Calculated properties

SCAN+rVV10 run on CuAl2-type Ta2Ni finished: cell volume per atom = 15.1 Å^3/atom; vs expt.: volume 15.69 Å³/atom (diffraction)
PBEsol run on orthorhombic NiGe in No. 62 finished: cell volume per atom = 13.1 Å^3/atom; vs expt.: volume 13.40 Å³/atom (diffraction)
MACE-MPA-0 (machine-learned potential) run on L12 Pt3Ag finished: cell volume per atom = 15.9 Å^3/atom; vs expt.: volume 14.83 Å³/atom (diffraction)
r2SCAN-L run on AgCuAuInBi2 in No. 25, (1,1) superlattice finished: cell volume per atom = 24.4 Å^3/atom